Computed values

Crystal & Space group & Case & Functional & Remark & Result & experiment \\
\hline
LaAl2Ge2 & P-3m1 & neutral Ge-on-Al antisite, under -1.5% of biaxial strain in the (0001) plane, 45-atom cell & PBE+D3 & - & electronic density of states near the Fermi level (within about 0.4 eV) 0.344 states/eV per atom & - \\
SnPtSe$_{2}$S$_{2}$ & - & isolated sheet & DFT (PBEsol) & - & ΔE$_{mix}$ vs. isostructural 2D SnPtSe$_{4}$ and 2D SnPtS$_{4}$ -9.327 meV per atom & - \\
NbWMo2S8 & P1 & - & PBE+D3(BJ) & - & unit-cell edge length a 3.193 Å; unit cell dimension b 5.533 Å; unit-cell edge length c 12.36 Å & - \\
LaSiGeTaO$_{8}$ & #119 & - & MACE-MPA-0 (machine-learned potential) & - & bulk modulus B 162 GPa & - \\
NiO & R-3m & Li substituting for Ni, 1 in 14 & WC & - & total spin magnetic moment of the cell 1 μ_B; maximum local spin moment 1.322 μ_B & - \\
NiCu$_{5}$ & #65 & (010) facet, 15.9 Å film & optB88-vdW & - & electronic density of states near the Fermi level (within about 0.2 eV) 0.369 states/eV per atom & - \\
tantalum(IV) sulfide & - & Sc$_\text{Ta}$ in a sheet, under +4% of biaxial strain in its plane, 1 in 12 & DFT (PBE) & - & substitution energy -1.0 eV & - \\
WMoO$_{6}$ & #99 & - & HSE06 hybrid DFT & - & computed maximum gap around the Fermi energy 1.212 eV; computed HOMO-LUMO gap 1.212 eV & - \\
body-centered cubic vanadium metal & - & (110) facet, 4.2 Å film & vdW-DF-C09 & - & work function 4.3 eV & V (Im-3m): work function = 4.11 eV (mean of literature values) \\
TiHfCN & #123 & (110) facet, 8.9 Å film & DFT (PBEsol) & - & electronic density of states near the Fermi level (within about 0.2 eV) 0.256 states/eV per atom & - \\
Cs$_{2}$Pb$_{2}$Sn$_{2}$O$_{7}$ & #147 & - & DFT (PBEsol) & - & unit-cell edge length a 6.220 Å; unit-cell edge length c 8.797 Å; D$_{calc}$ 5.801 g/cm^3; mean distance to the closest neighbouring atom 2.172 Å; Cs–neighbour distance averaged over the 9 closest atoms 3.226 Å & - \\
lutecium & #194 & (11$\bar{2}$0) facet, 5.3 Å film & DFT (PBE) & - & electronic density of states near the Fermi level (within about 0.2 eV) 1.911 states/eV per atom & - \\
ZrTiSn2S8 & P2 & sheet, 2 layers & DFT-LDA & - & E$_{vac}$ − E$_{VBM}$ 6.7 eV & - \\
K2Na3Cl5 & I4/mmm & (100) surface, 6.3 Å film & DFT (PBEsol) & - & E$_{surf}$ 0.3 J m-2 & - \\
Ga$_{3}$Al$_{2}$N$_{5}$ & #160 & V$_\text{Al}$ (q = 0) (site 2 of 2), 40-atom cell & HSEsol & - & computed HOMO-LUMO gap 1.245 eV; total spin magnetic moment of the cell 3 μ_B; maximum local spin moment 0.561 μ_B & - \\
orthorhombic nickel monogermanide & - & (010) facet, 3.5 Å film & DFT (PBE) & doubtful: it includes the strain energy of another functional's geometry & E$_{surf}$ 1.3 J m-2 & - \\
Si2CGe & R3m & - & DFT (PBE) & - & unit-cell edge length a 3.556 Å; unit-cell edge length c 17.74 Å & - \\
CoB & Pnma & (001) surface, 5.9 Å film & DFT (PBE) & - & mean distance to the closest neighbouring atom 1.887 Å; slab thickness between the outermost nuclei 4.587 Å; shortest interatomic distance d$_{min}$ 1.717 Å & - \\
MgZnO$_{2}$ & #156 & (11$\bar{2}$0) facet, 6.5 Å film & SevenNet-0+D3(BJ) (machine-learned potential) & - & E$_{surf}$ 1.4 J m-2 & - \\
Ga2AsI & Cm & - & r2SCAN+D3(BJ) & - & volume per atom 29 Å³/atom & - \\
TaNbN$_{2}$ & #26 & Ti$_\text{Ta}$, 25% Ti & LAK & - & electronic density of states near the Fermi level (within about 0.4 eV) 0.323 states/eV per atom & - \\
AlB$_{3}$P$_{4}$ & #215 & P$_\text{i}$ (q = 0), 32-atom cell, from the pure elements & PBE+D3(BJ) & doubtful: it includes the strain energy of another functional's geometry & ΔE$_{f}$ 3.7 eV & - \\
WMo & #12 & (100) facet, 8.9 Å film & vdW-DF-cx & - & electronic density of states near the Fermi level (within about 0.2 eV) 0.824 states/eV per atom & - \\
ScNbN2O & Cmmm & - & r2SCAN meta-GGA & - & volume per atom 16 Å³/atom & - \\
indium monobismuthide & #216 & (110) facet, 9.7 Å film & DFT (PBEsol) & - & electron affinity 4.0 eV & - \\
CaMgC$_{2}$N$_{4}$ & #12 & - & DFT (PBEsol) & - & static ε$_{r}$ 9 & - \\
thortveitite-type Mn2P2O7 & C2/m & - & DFT (PBE) & - & volume per atom 12 Å³/atom & volume = 11.45 Å³/atom (diffraction) \\
SrMg$_{2}$FeH$_{8}$ & #164 & (10$\bar{1}$0) facet, 7.8 Å film & DFT (PBEsol) & doubtful & E$_{vac}$ − E$_{VBM}$ 3.8 eV & - \\
LiYGa4 & P-6m2 & (11-20) surface, 6.5 Å film & r2SCAN meta-GGA & - & electronic density of states near the Fermi level (within about 0.2 eV) 0.570 states/eV per atom & - \\
cubic perovskite potassium trifluoronickelate & - & Au$_\text{Ni}$, 1 in 6 & SCAN & - & total spin magnetic moment of the cell 1 μ_B; maximum local spin moment 1.708 μ_B & - \\
Li$_{2}$TaNbO$_{6}$ & #5 & - & DFT (PBEsol) & - & computed band gap 3.8 eV & - \\
aluminium nitride & - & V$_\text{Al}$ (q = 0) in a sheet, 32-atom cell, N-rich & PET-OMat-S (machine-learned potential) & - & ΔE$_{f}$ 7.7 eV & - \\